Simulation summary

Task: estimate the HSE result for the (0001) surface of hexagonal-diamond Ge [P63/mmc] (13.2 Å film, hydrogen-capped).
Answer: theoretical energy gap 0.75 eV

Task: estimate the r²SCAN result for the (010) face of In2GaAlSb4 [#8] (film thickness 6.8 Å).
Answer: theoretical energy gap 0.37 eV

Experiment gives bulk MgSiO3 (enstatite, Pbca) a band gap of 8.8 eV (300 K, normal-incidence specular reflectance).
Q: What does GGA-PBEsol give for the (001) face of high-temperature clinoenstatite (MgSiO3) [#15] (film thickness 4.9 Å)?
A: The theoretical energy gap is 3.37 eV.

Q: What does r²SCAN0 give for SiGe3C2O2S2 [P1]?
A: The theoretical energy gap is 3.78 eV.

Task: estimate the HSE result for InAlPAs [#156].
Answer: theoretical energy gap 2.09 eV

Q: What does HSEsol give for Ce3HfO8 [#221]?
A: The theoretical energy gap is 3.62 eV.

Experiment gives bulk MgTiO3 (geikielite, R-3) a band gap of 3.7 eV.
Task: estimate the GGA-PBE result for the (001) surface of MgTiO3 [C2/m] (19.1 Å film).
Answer: theoretical energy gap 2.83 eV

Q: What does HSE give for a (10-10) slab of AlAs (thickness ≈ 14 Å, Sb substituted for the outermost As)?
A: The theoretical energy gap is 1.31 eV.

Task: estimate the HSE result for a 2D form of GeSb2Te4 [#160] (2-layer) (remark: doubtful: the gap is so narrow that the bands may be crossed or inverted).
Answer: theoretical energy gap 0.07 eV

Task: estimate the PBE0@PBE result for a sheet of Sn3Ge5S4Se4 [Pm] (2 layers).
Answer: theoretical energy gap 1.56 eV

Task: estimate the HSE06@PBE result for InGaSe2 [#156].
Answer: theoretical energy gap 0.99 eV

Task: estimate the HSE result for a sheet of GeSb2Se2Te2 [R3m] (1 layer).
Answer: theoretical energy gap 0.30 eV

Q: What does GGA-PBE give for the (110) face of zincblende TiC [#216] (film thickness 6.7 Å)?
A: The theoretical energy gap is 0.33 eV.

Task: estimate the GGA-PBEsol result for Al2InGaO6 [#146].
Answer: theoretical energy gap 3.04 eV

Experiment gives bulk RuTe2 (Pa-3) a band gap of 0.39 eV (single crystal, optical absorption).
Q: What does r²SCAN give for the (001) face of cubic RuTe2 (film thickness 9.6 Å)?
A: The theoretical energy gap is 0.63 eV.

Task: estimate the r²SCAN result for Na12Au2CuAgO8 [#38].
Answer: theoretical energy gap 1.80 eV

In the lab, bulk Pb (phase not stated) shows a band gap of 0 eV (a metal, no gap).
Q: What does LDA give for the (0001) face of hexagonal close-packed Pb (film thickness 11.7 Å)?
A: The theoretical energy gap is 0.00 eV.

Task: estimate the LDA result for the (100) face of ScIn2N3 [#36] (film thickness 5.3 Å).
Answer: theoretical energy gap 0.73 eV

In the lab, bulk Ca2Sn (PbCl2 type, Pnma) shows a band gap of 0.9 eV.
Task: estimate the GGA-PBE result for the (001) face of orthorhombic Ca2Sn (film thickness 9.6 Å).
Answer: theoretical energy gap 0.00 eV

Q: What does LDA give for a (10-10) slab of TaMo3N4 (thickness ≈ 7 Å, P substituted for the outermost N)?
A: The theoretical energy gap is 0.00 eV.

Task: estimate the LDA result for the (10-10) face of Zn2SSe [#186] (film thickness 6.7 Å).
Answer: theoretical energy gap 1.70 eV

Experimentally, WS2 (R3m) has an optical gap of 1.95 eV (film, 1 layer, 295 K, micro-photoluminescence peak).
Task: estimate the HSE06@PBE result for a 2D form of 3R-WS2 [#160] (layer number N = 1).
Answer: theoretical energy gap 2.46 eV

Measurements on bulk Sn (α (gray tin)) find a band gap of 0.0 eV.
Task: estimate the r²SCAN result for the (0001) face of hexagonal diamond Sn [#194] (H-capped slab of thickness 18.9 Å).
Answer: theoretical energy gap 0.00 eV

Task: estimate the GGA-PBEsol result for the (10-10) surface of Hf2TiN3 [P-3m1] (8.1 Å film).
Answer: theoretical energy gap 0.00 eV

Q: What does r²SCAN+rVV10 give for a 2D form of Ni2Cl3Br [#12] (layer number N = 1)?
A: The theoretical energy gap is 1.95 eV.

Task: estimate the HSE06@PBE result for the (110) face of Cs2SiF6 [#225] (film thickness 9.4 Å).
Answer: theoretical energy gap 8.54 eV

Task: estimate the revPBE result for YAl2InN4 [Pmmm].
Answer: theoretical energy gap 0.71 eV

Measurements on SnO (P4/nmm) find a band gap of 0.7 eV.
Task: estimate the r²SCAN+rVV10 result for α-SnO [P4/nmm].
Answer: theoretical energy gap 0.23 eV

Task: estimate the r²SCAN result for the (010) surface of GaAl2Sb3 [Imm2] (13.1 Å film).
Answer: theoretical energy gap 0.82 eV

Experimentally, bulk LiCl (Fm-3m) has a band gap of 9.4 eV.
Q: What does HSEsol give for the (001) surface of rock-salt LiCl [Fm-3m] (10.1 Å film)?
A: The theoretical energy gap is 7.09 eV.

Task: estimate the HSE06@PBE result for BiSbSeTe2 [#12].
Answer: theoretical energy gap 0.46 eV

Task: estimate the r²SCAN+D3(BJ) result for Ga2SeS [#12].
Answer: theoretical energy gap 1.68 eV